Computed values

ordered Cs₀.₅Li₀.₅NbO₃ (P4/mmm) | DFT-PBEsol | average volume per atom: 12.9 Å^3/atom
silicon dioxide (SiO₂) (C2/c) | DFT-PBEsol | lowest optical phonon frequency at Γ (imaginary shown as negative): 62.74 cm^-1 | direction-averaged optical dielectric constant: 2.231 | orientationally averaged refractive index in the long-wavelength limit: 1.494; vs observed: SiO2 (amorphous): electronic permittivity = 2.1; SiO2 (tridymite): refractive index = 1.47 (at 589 nm)
ordered W₀.₅Mo₀.₅SSe (P3m1), -1% (0001) biaxial strain | DFT (LDA) | hole effective mass (harmonic mean over directions): 0.763 mₑ
ordered Hf₀.₅Ti₀.₅S₂ (I4₁/amd) | DFT-PBEsol | lowest optical phonon frequency at Γ (imaginary shown as negative): -31.30 cm^-1
RbO₄Cl (F-43m) | DFT-PBE | average electron effective mass: 0.59 mₑ
lithium aluminum selenide (LiAlSe₂) (R3m) | GW (G0W0 from PBE) | calculated smallest direct gap: 2.321 eV; vs observed: LiAlSe2 (Pna21): band gap = 3.6 eV (powder, optical band gap)
ordered Ge₀.₅Si₀.₅O₂ (C2) | DFT-PBEsol | average volume per atom: 15.8 Å^3/atom
selenium (Se) (C2/m), under 1.5 GPa | PBE+D2 | calculated energy band gap: 0.00 eV; vs observed: Se (hexagonal selenium, P3121) at ambient pressure: band gap = 1.8 eV (quoted experimental value)